Calculated properties

vdW-DF-cx predicts that Dy4GaSbS9 [Aea2, No. 41] has a cell volume per atom of 21.2 Å3/atom. When Dy4GaSbS9 (Aea2) is measured, the volume is 21.73 Å³/atom (293 K, diffraction).

HSE06+D3 predicts that BaZnOS [Cmcm] has a theoretical min. direct gap of 3.77 eV.

GGA-PBE gives rock-salt PbSe (remark: without LO-TO splitting) a highest optical phonon frequency at Γ of 31 cm^-1. In experiments on it, the zone-centre TO phonon is 44 cm⁻¹ (NaCl type, 77 K).

r2SCAN+D4 gives CaCu5-type LaNi5 an elastic constant C33 of 288 GPa, an elastic constant C44 of 68.0 GPa and an elastic constant C66 of 52.3 GPa. In experiments on it, the C33 is 230 GPa (hexagonal) and the C44 is 59.9 GPa (hexagonal).

GGA-PBE gives CuHg(SeO3)2 [P21/c] (remark: it relaxed far from the starting structure; in its own antiferromagnetic order) a magnetic moment of 0.00 μB per atom.

GGA-PBEsol predicts that chalcopyrite CuAlSe2 has a cell length a of 5.561 Å and a length of lattice vector c of 11.029 Å. In the lab, CuAlSe2 (I-42d) shows a = 5.617, c = 10.92 Å (chalcopyrite, 298 K).

PBE+D3 predicts that jeppeite (K2Ti6O13) [C2/m] has a cell length a of 15.612 Å, a cell parameter along the b axis of 3.795 Å, a length of lattice vector c of 9.158 Å and a lattice angle β of 99.87 deg.

HSEsol gives TlGaTe2 [I4/mcm, No. 140] a Debye temperature of 161 K. When TlGaTe2 (I4/mcm) is measured, the Debye temperature is 155 K (TlSe type).

GGA-PBE predicts that scheelite-type BaWO4 [I41/a, No. 88] (remark: the highest polar mode's) has a Γ-point TO mode frequency of 784 cm^-1.

vdW-DF3-opt2 gives cubic Laves phase LuAl2 [Fd-3m, No. 227] a formation energy from the elements of -0.49 eV per atom.

CAM-B3LYP gives Bi2CdS4 [C2/m, No. 12] (geometry: r2SCAN-rVV10) a theoretical min. direct gap of 4.57 eV.

rev-vdW-DF2 gives NaAsS2 [P21/c, No. 14] a theoretical min. direct gap of 1.34 eV. Experiment gives it a band gap of 2.23 eV.

vdW-DF-cx gives rutile GeO2 [P42/mnm] a theoretical min. direct gap of 1.62 eV. As measured, it has a band gap of 4.68 eV (rutile).

GGA-PBEsol predicts that La2MgTiO6 [P21/c, No. 14] has a static dielectric constant of 32.5. As measured, it has a static permittivity of 29 (ceramic, microwave frequency).

HSE06 with spin-orbit coupling predicts that Zn2PN3 [Cmc21] (on the r2SCAN structure) has a theoretical min. direct gap of 4.97 eV.

MS2 predicts that layered perovskite Sr2RuO4 [I4/mmm, No. 139] has a magnetic moment of 0.29 μB per atom.